When Pd3Zn (#221) (under biaxial strain of -1.5% in the (001) plane) is calculated with PET-OMAD-S (machine-learned potential), the volume is 14.1 Å³/atom. When tetragonal TlInTe2 (I4/mcm) (at 3 GPa) is calculated with WC, the volume is 28.7 Å³/atom. In the lab, TlInTe2 (I4/mcm) at ambient pressure shows a volume of 32.38 Å³/atom (diffraction). We ran DFT (LDA) on KTlS3 (#36) and found that its volume is 24.0 Å³/atom. We ran r2SCAN+D3(BJ)-ATM on CaMg2H6 (P4/mmm) (+1.6% biaxial strain in the (110) plane) and found that its volume is 11.8 Å³/atom. We ran DFT (LDA) on NaCl-type ScAs and found that its volume is 19.2 Å³/atom. Measurements on it find a volume of 20.39 Å³/atom (diffraction). When NaYRuH6 (#216) is calculated with TM, the volume is 9.2 Å³/atom. We ran SCAN+rVV10 on Te5Se3O16 (#6) and found that its volume is 15.0 Å³/atom. When TlCdInI5Br (#1) is calculated with MACE-MPA-0 (machine-learned potential), the volume is 43.3 Å³/atom.